Simulation summary

crystal, symmetry, system, theory, average volume per atom [Å³/atom], experiment
HfZrO4, P-4m2, -3% biaxial strain in the (001) plane, RPBE, 11.2, -
SbSBr, Pnma, -, PET-MAD-S 1.6+D3(BJ) (machine-learned potential), 26.9, volume = 26.18 Å³/atom (diffraction)
Mg6SnS4Te3, Immm, +1% biaxial strain in the (001) plane, PBEsol, 22.4, -
SiSe2, Ibam, -, r2SCAN+D3(BJ), 27.9, volume = 28.25 Å³/atom (diffraction)
GaAs, -, -, LDA, 22.3, volume = 22.59 Å³/atom (diffraction)
CsMn2P2, I4/mmm, spins alternating (110) planes, PBEsol, 20.9, CsMn2P2 (I4/mmm): volume = 23.87 Å³/atom (diffraction)
TlInAsBr, Fmmm, -, PET-OMat-S (machine-learned potential), 30.9, -
Ti2AlC MAX phase, P63/mmc, -, r²SCAN, 13.9, -
Pt5Ga3, Cmmm, -, MACE-MPA-0 (machine-learned potential), 15.2, volume = 14.74 Å³/atom (diffraction)
In4Ga4SSe7, P3m1, +1.5% biaxial strain in the (0001) plane, r2SCAN+D3(BJ), 27.1, -
PbSi4C3Ge2, R3m, -, r2SCAN+rVV10, 15.1, -
Cs4MnNi3F12, R-3m, -, PBEsol, 15.9, -
NbW2MoS8, Pmm2, -, PBE+D3(BJ), 17.6, -
Ta3NiSi4, Pm, -, PBEsol, 14.4, -
FeNiB2, Pmc21, -, PBEsol, 7.7, -
SiO2, Cc, -, PBEsol, 15.5, volume = 14.65 Å³/atom (diffraction)